Simulation summary

r2SCAN meta-GGA run on PbCd3Se2Te2 (Cm), As substituting for Te (next to 4 Cd), 1 in 8 finished: calculated max. energy gap near EF = 1.173 eV, calculated HOMO-LUMO gap = 0.000 eV
HSE06 hybrid DFT run on rhombohedral BiFeO₃ finished: calculated max. energy gap near EF = 3.333 eV, calculated HOMO-LUMO gap = 3.333 eV, maximum site-projected spin moment = 4.051 μB [measured: ordered moment 4.11 μB (rhombohedrally distorted perovskite, single crystal, for Fe)]
vdW-DF2 run on monoclinic AgNCO (P2₁/m) finished: calculated max. energy gap near EF = 3.036 eV, calculated HOMO-LUMO gap = 3.036 eV
PBE0 run on β-GaS finished: calculated max. energy gap near EF = 3.082 eV, calculated HOMO-LUMO gap = 3.082 eV [measured: band gap 2.5 eV]
HSE06 hybrid DFT run on monoclinic ordered Cd₀.₅Zn₀.₅O (Cm) finished: calculated max. energy gap near EF = 1.468 eV, calculated HOMO-LUMO gap = 1.468 eV
GFN1-xTB (tight binding) run on Th2S3-type Ti2O3 (Pnma) finished: calculated max. energy gap near EF = 2.101 eV, calculated HOMO-LUMO gap = 0.070 eV [measured: Ti2O3 (R-3c): band gap 0.1 eV]
HSE06 hybrid DFT run on hexagonal Zn₈CS₇ (P6₃mc), far pair finished: calculated max. energy gap near EF = 2.952 eV, calculated HOMO-LUMO gap = 0.000 eV
HSE06 hybrid DFT run on NaMgLaTeO6 (P21/m) finished: calculated max. energy gap near EF = 4.542 eV, calculated HOMO-LUMO gap = 4.542 eV